DFT results

| crystal | symmetry | case | method | result | experiment |
|---|---|---|---|---|---|
| cubic CeO₂ | - | +1.5% biaxial strain in the (111) plane, other dimensions held | GGA-PBEsol | minimum optical phonon frequency ω_min at the Γ point (imaginary modes negative) 252.6 cm-1 | - |
| orthorhombic ordered Si₀.₅Ge₀.₁₂₅Sn₀.₃₇₅ | Cmm2, #35 | +3% biaxial strain in the (001) plane | TPSS | average DOS within approximately ±0.2 eV of the Fermi level 0.031 states/eV per atom | - |
| Ga3AlN3P | R3m | - | HLE17 | electron band mass 0.15 mₑ | - |
| rhombohedral Al₂Te₆Zn₃ | R3, #146 | - | GGA-PBEsol | electron band mass 0.18 mₑ | - |
| BeCd2Te3 | P3m1 | +2.4% biaxial strain in the (0001) plane | r²SCAN | strain energy 8.059 meV atom⁻¹; average in-plane stress (tensile positive) 1.688 GPa | - |
| tetragonal InMg₂SnSr | I4mm, #107 | - | LDA (VWN) | average DOS within approximately ±0.2 eV of the Fermi level 0.272 states/eV per atom | - |
| α-O₅V₂ | - | - | HSE06+D3(BJ) | calculated lowest direct band-gap energy E_dir 3.864 eV | smallest direct gap 2.3 eV (powder, diffuse reflectance) |
| Ga6PNSb4 | C222 | - | HSE | volume 24 A^3/atom | - |